Simulation summary

Crystal; Symmetry; Case; Functional; Remark; Maximum zone-center phonon frequency (no LO-TO splitting) [1/cm]; measured
tetragonal AuZn₂Ga; P4/mmm, #123; -; HSE06 hybrid DFT; without LO-TO splitting; 200; -
trigonal HgTe; P3₂21, #154; -1% biaxial strain in the (11-20) plane; r2SCAN meta-GGA; without LO-TO splitting; 176; HgTe (zinc blende, F-43m): highest zone-centre phonon 116 cm⁻¹ (film, 1.5 K, resonant Raman scattering)
cubic MnRhPtSn; F4̄3m, #216; -; HSE06 hybrid DFT; without LO-TO splitting; 203; -
triclinic Cd₂MgZn₃Se₆; P1, #1; on the lattice of Cd2MgZn3S6; DFT (PBEsol); without LO-TO splitting; 377; -
Heusler TiCu₂Al; -; -3% uniaxial strain along [110]; EAM (force field); without LO-TO splitting; 268; -
rhombohedral LiRuBi₂O₆; R3, #146; -; r2SCAN meta-GGA; "not the ground state; without LO-TO splitting"; 664; -
orthorhombic AuS₂Cl; C222₁, #20; -; r2SCAN+D4; without LO-TO splitting; 649; -
hexagonal CuCN; P6mm, #183; on the lattice of AuCN; r2SCAN+D3(BJ); without LO-TO splitting; 2138; -
monoclinic SnO₂; P2₁/c, #14; -; HSE06 hybrid DFT; without LO-TO splitting; 707; SnO2 (rutile, P42/mnm): highest zone-centre phonon 779.5 cm⁻¹ (powder, 80 K, Raman spectroscopy)
cubic SrThF₆; Fm3̄m, #225; -; r2SCAN meta-GGA; without LO-TO splitting; 560; -
CdCN2; R-3m; +1.2% shear strain between [11-20] and [1-100]; DFT-LDA; without LO-TO splitting; 2057; -
trigonal GaAlBP₃; P3m1, #156; at 8 GPa; r2SCAN meta-GGA; without LO-TO splitting; 749; -